DFT results

1. Cs3LuV2O8 (P-3m1): DFT (r2SCAN) net magnetization 0.0 Bohr magnetons per atom
2. Sr3Pb3Nb4S16 (C2/m), on the lattice of Ba3Pb3Nb4S16: DFT (PBEsol) mean nearest-neighbor separation 2.412 Å, mean distance between the Sr site and its first-shell neighbors 3.301 Å
3. Ge2SSe, sheet, +1% uniaxial strain in its plane, at right angles to a shortest lattice vector: HSE06@PBE calculated bandgap 1.4 eV
4. WMoS2Se2, sheet, +2.25% biaxial strain in its plane: GFN1-xTB (tight binding) calculated E_g (direct) 1.422 eV
5. BaCaW2O8 (I-4), -1.5% biaxial strain in the (001) plane, other dimensions held: HSE06@PBE calculated bandgap 6.1 eV
6. AuCu3-type ThSn3, -1% biaxial strain in the (001) plane: PET-MAD-S 1.6 (machine-learned potential) atomic volume 26 A^3/atom; vs experiment: unstrained ThSn3 (Pm-3m): volume = 26.31 Å³/atom (diffraction)
7. Ru3AuAlB7 (Pm): PET-OMat-S (machine-learned potential) atomic volume 10 A^3/atom
8. PbSiS4 (I-4), at 6 GPa: GLLB-SC orientationally averaged effective hole mass (harmonic average) 0.238 m0
9. ordered Si0.5Ge0.125Sn0.375 (R3m), +0.8% biaxial strain in the (0001) plane: PET-MAD-S 1.6 (machine-learned potential) atomic volume 26 A^3/atom
10. CoTiNiAl (Pmmm), on the lattice of CoPtNiAl: DFT (PBE) density of states within about 0.2 eV of the Fermi energy 0.887 states/eV per atom, mean magnitude of the group velocity on the Fermi surface 2.952 10⁵ m/s, largest local spin magnetic moment μ_spin 0.000 Bohr magnetons
11. NaGe3P3 (Pmc21), -3% biaxial strain in the (001) plane, other dimensions held: PBE+D3 (remark: doubtful) orientationally averaged effective hole mass (harmonic average) 0.596 m0
12. LuYNi2In (Amm2), +1% biaxial strain in the (100) plane: DFT (PBEsol) unit-cell parameter a 3.547 Å, lattice parameter b 3.861 Å, length of lattice vector c 14.11 Å, density ρ 8.525 g/cc, mean nearest-neighbor separation 2.613 Å, min. Lu–1NN distance 2.739 Å
13. TaW3CN3 (Cm): PET-OMAD-S (machine-learned potential) atomic volume 12 A^3/atom
14. GePtF6 (R-3m): DFT (PBEsol) lowest zone-centre optic mode frequency (negative when imaginary) -48.75 cm^-1
15. CdCrTe2 (R3m): DFT-LDA net magnetization 1.0 Bohr magnetons per atom
16. SrMg2CO (P3m1), -2.4% biaxial strain in the (10-10) plane: SevenNet-0 (machine-learned potential) lowest zone-centre optic mode frequency (negative when imaginary) 128.3 cm^-1